Calculated properties

[r2SCAN meta-GGA] MgTiS2 [R-3m]: formation energy = -1.51 eV/atom
[HSE06 hybrid DFT] Rb2S2 [Immm, No. 71]: calculated minimum vertical gap between the valence and conduction bands = 2.97 eV
[HSE06 hybrid DFT] LaMgBeH7 [P212121, No. 19]: calculated minimum vertical gap between the valence and conduction bands = 3.81 eV
[r2SCAN meta-GGA] YSc2ZrN4 [I4/mmm, No. 139]: formation energy = -2.05 eV/atom
[r2SCAN meta-GGA] OsPdPt7Pb [I4/mmm, No. 139]: formation energy = -0.04 eV/atom
[r2SCAN+U] LiMn4O8 [Cm]: ρ_calc = 4.31 g/cm³, signed distance to the hull of all other phases (positive above) = 35 meV per atom
[r2SCAN+rVV10] RbVO3 [P4mm, No. 99]: average volume per atom = 14.3 Å3/atom [lab value: RbVO3 (Pbcm): volume = 17.18 Å³/atom (diffraction)]
[GGA-PBE] LiBe2MnN4 [Pmn21]: ρ_calc = 3.13 g/cm³, signed distance to the hull of all other phases (positive above) = 215 meV per atom, cohesive energy = 4.68 eV/atom
[r2SCAN+rVV10] AgCu2I3 [Cmme, No. 67]: formation energy = -0.19 eV/atom
[r2SCAN meta-GGA] CdZn(CO3)2 [R-3]: magnetization M = 0.00 μ_B/atom
[r2SCAN+U] NbVCl4F2 [C2/m]: formation energy = -2.13 eV/atom
[GGA-PBE] CeCoB4 [Cmmm]: ρ_calc = 6.76 g/cm³, signed distance to the hull of all other phases (positive above) = 62 meV per atom, cohesive energy = 6.27 eV/atom, total DOS at the Fermi energy = 0.42 per eV per atom
[r2SCAN meta-GGA] Zr6H7 [R3m, No. 160]: formation energy = -0.41 eV/atom
[r2SCAN+rVV10] MgAu7Sb [Amm2, No. 38]: bulk modulus = 121 GPa
[r2SCAN meta-GGA] LiIrTe4 [P21/c]: G = 40.4 GPa, E-modulus = 98 GPa
[GGA-PBE] PrCo2Ge2 [I4/mmm, No. 139]: bulk modulus = 112 GPa
[HSE06+D3] Mg(ClO4)2·2H2O [P-1, No. 2]: average volume per atom = 11.2 Å3/atom
[r2SCAN+rVV10] CsFeSnS3 [Fmmm, No. 69]: ρ_calc = 4.13 g/cm³
[HSE06 hybrid DFT] TiO2 [I4/mmm, No. 139]: calculated band gap Eg = 4.37 eV [lab value: TiO2 (phase not stated): band gap = 3.2 eV (pure)]
[r2SCAN meta-GGA] MoP [I41md, No. 109]: calculated band gap Eg = 0.00 eV [lab value: MoP (P-6m2): band gap = 0 eV (a metal, no gap)]
[r2SCAN+rVV10] CoTi2O5 [Cmcm]: magnetization M = 0.00 μ_B/atom
[GGA-PBE] K2LiAlSb2 [P-4m2, No. 115]: calculated minimum vertical gap between the valence and conduction bands = 0.20 eV
[GGA-PBE] Au3AsSe3 [R3c, No. 161], compare: mixture: equilibrium volume V0 (GGA-PBE) = 25.14 Å3/atom, formation energy ΔEf at the Perdew–Burke–Ernzerhof level = -0.067 eV/atom
[r2SCAN meta-GGA] PbHgF6 [P-6, No. 174]: formation energy = -1.87 eV/atom
[r2SCAN meta-GGA] LiLaAs [P63/mmc, No. 194]: ρ_calc = 5.45 g/cm³, cohesive energy = 4.00 eV/atom, total DOS at the Fermi energy = 0.35 per eV per atom
[r2SCAN+rVV10] Cd3GaSb3 [P42/ncm]: ρ_calc = 6.10 g/cm³, signed distance to the hull of all other phases (positive above) = 126 meV per atom, cohesive energy = 2.18 eV/atom, total DOS at the Fermi energy = 0.19 per eV per atom
[r2SCAN+rVV10] Zr2Te3I [P2/m, No. 10]: magnetization M = 0.00 μ_B/atom
[GGA-PBE] Mn2Hf2Ta3O13 [C2/m, No. 12]: ρ_calc = 7.39 g/cm³, signed distance to the hull of all other phases (positive above) = 71 meV per atom, cohesive energy = 6.96 eV/atom
[scattering in proportion to the density of states in r2SCAN with spin-orbit coupling] Cu2ZnTiS4 [I-4, No. 82], temperature: 300, doping: 20: S (n-type, 10²⁰ cm⁻³, 300 K, τ ∝ 1/DOS) = -71 uV/K, thermopower at p = 10²⁰ cm⁻³ and T = 300 K with a scattering rate proportional to the density of states = 192 uV/K
[HSE06 hybrid DFT] Ga2Te3 [Imm2, No. 44]: calculated band gap Eg = 0.95 eV [lab value: Ga2Te3 (sphalerite, F-43m): band gap = 1.35 eV (298 K)]
[PBE linear response, mean field] antiperovskite Co3PdN, transition: Curie: linear-response mean-field estimate of the Curie point = 1103 K
[r2SCAN meta-GGA] UCoGa [P-62m, No. 189]: maximum on-site magnetic moment = 1.81 Bohr magnetons, spontaneous magnetization = 0.37 T, abs(P(EF)) = 6 % [lab value: saturation moment per atom = 0.1867 μB (1.8 K, spontaneous magnetisation along c)]